compound & space group & system & functional & remark & formation energy from the elements [eV/atom] & measured \\
\hline
NbMn$_{2}$ & P6$_{3}$/mmc, No. 194 & - & LAK & - & 0.0 & formation enthalpy -45.04 kJ/mol (C14 Laves, MgZn2-type, 298 K, drop isoperibolic calorimetry in Ni bath) \\
AgI & F$\bar{4}$3m, No. 216 & - & HSE06+D3 & - & -0.3 & formation enthalpy -14.91 kcal/mol (zinc blende (γ)) \\
orthorhombic BiTaO$_{4}$ & - & - & r2SCAN meta-GGA & - & -2.4 & - \\
GdIn$_{3}$ & Pm$\bar{3}$m, No. 221 & - & r2SCAN meta-GGA & - & -0.5 & - \\
roaldite (Fe$_{4}$N) & - & - & rev-vdW-DF2 & - & -0.1 & formation enthalpy -2.55 kcal/mol (298 K) \\
UB$_{4}$ & P4/mbm, No. 127 & - & DFT (PBEsol) & - & -0.5 & formation enthalpy -245.6 kJ/mol (tetragonal, 298 K) \\
Cs$_{2}$MgSn$_{3}$Se$_{8}$ & P2$_{1}$2$_{1}$2$_{1}$, No. 19 & - & vdW-DF3-opt2 & - & -0.7 & - \\
CaMgSi & Pnma, No. 62 & - & rev-vdW-DF2 & - & -0.5 & - \\
α-BaZn$_{2}$As$_{2}$ & Pnma, No. 62 & - & optB88-vdW & - & -0.7 & - \\
TlGaTe$_{2}$ & I4/mcm, No. 140 & - & revPBE+D3 & - & -0.3 & - \\
ZnAs & Pbca, No. 61 & - & DFT (PBE) & - & -0.1 & - \\
Hf$_{5}$Sn$_{3}$ & P6$_{3}$/mcm, No. 193 & - & BLYP & - & -0.2 & - \\
wolframite InTaO$_{4}$ & P2/c, No. 13 & - & HSE06 hybrid DFT & - & -2.4 & - \\
hexagonal InGaO$_{3}$ & P6$_{3}$/mmc, No. 194 & - & rVV10 & - & -1.8 & - \\
orthorhombic CsPbBr$_{3}$ & - & - & r²SCANh & - & -1.5 & - \\
LaRh & Cmcm & - & PET-OMATPES (a learned potential that was trained on r²SCAN), at its own relaxed structure and not DFT's & - & -0.8 & formation enthalpy -113 kJ/mol (298 K, high temperature calorimetry) \\
SnP$_{2}$S$_{6}$ & R3, No. 146 & - & r2SCAN meta-GGA & - & -0.4 & - \\
cotunnite-type SrH$_{2}$ & - & - & DFT-LDA & - & -0.7 & formation enthalpy -180.5 kJ/mol (298 K) \\
C15 ZrV$_{2}$ & - & - & BEEF-vdW & - & 0.0 & - \\
Pb$_{2}$VO$_{2}$(SeO$_{3}$)$_{2}$Cl & P2$_{1}$, No. 4 & - & PBE0 & - & -1.4 & - \\
PbTaSe$_{2}$ & P$\bar{6}$m2, No. 187 & - & vdW-DF3-opt2 & - & -0.7 & - \\
CoB & Pnma, No. 62 & r²SCAN-relaxed geometry & RPA & from ferromagnetic hcp Co & -0.3 & - \\
KBaB$_{5}$O$_{9}$ & P2$_{1}$/c, No. 14 & - & revPBE+D3 & - & -2.5 & - \\
B2 LuIr & Pm-3m & - & optB86b-vdW & - & -0.9 & formation enthalpy -171 kJ/mol (298 K, high temperature calorimetry) \\